First-principles data

Compound, Space group, Case, Functional, Result, measured
tetragonal samarium arsenate (SmAsO4), "I4_1/a, tetragonal", -, PBEsol, a-axis length 5.093 Å; unit cell dimension c 11.31 Å; mass per unit volume 6.550 g/cm³; average nearest-neighbor distance 1.835 Å, -
orthorhombic Mg2ZnO3, "Immm, orthorhombic", -, PBE, a-axis length 3.029 Å; length of lattice vector b 4.274 Å; unit cell dimension c 9.073 Å; mass per unit volume 4.580 g/cm³; average nearest-neighbor distance 2.122 Å, -
Pb5S2Se3, C2/m, -, PBEsol, a-axis length 14.10 Å; length of lattice vector b 4.254 Å; unit cell dimension c 10.41 Å; mass per unit volume 8.167 g/cm³; average nearest-neighbor distance 2.980 Å; lattice angle β of the conventional cell 119.5 degrees, -
trigonal SrGaAl2Si, "P-3m1, trigonal", -1% [1-100] uniaxial strain, r2SCAN, a-axis length 4.142 Å; unit cell dimension c 15.47 Å; mass per unit volume 3.432 g/cm³; average nearest-neighbor distance 2.682 Å; minimum first-shell distance around Al 2.538 Å; largest Al–ligand distance in the first coordination shell 2.949 Å, -
rhombohedral NaLiNb2O6, "R3, rhombohedral", 4 GPa, PBEsol, a-axis length 5.273 Å; unit cell dimension c 13.66 Å; mass per unit volume 4.722 g/cm³; average nearest-neighbor distance 1.946 Å; minimum first-shell distance around Li 2.135 Å; change in cell volume -3.320 %, -
tetragonal Pt6PbSb, "P4/mmm, tetragonal", -, PBE, a-axis length 4.117 Å; unit cell dimension c 8.170 Å; mass per unit volume 17.98 g/cm³; average nearest-neighbor distance 2.872 Å; minimum first-shell distance around Pt 2.859 Å; largest Pt–ligand distance in the first coordination shell 2.941 Å, -
tetragonal SrRu2As2, "I4/mmm, tetragonal", -, PBEsol, a-axis length 4.165 Å; unit cell dimension c 10.98 Å; mass per unit volume 7.667 g/cm³; average nearest-neighbor distance 2.592 Å; minimum first-shell distance around Ru 2.410 Å; largest Ru–ligand distance in the first coordination shell 2.410 Å, "a = 4.171, c = 11.184 Å (ThCr2Si2-type tetragonal, powder XRD)"
rhombohedral rubidium hexafluoroarsenate (RbAsF6), "R-3, rhombohedral", 6 GPa, PBE, a-axis length 5.205 Å; mass per unit volume 4.102 g/cm³; average nearest-neighbor distance 1.909 Å; minimum first-shell distance around F 1.763 Å; largest F–ligand distance in the first coordination shell 1.763 Å; change in cell volume -22.85 %, -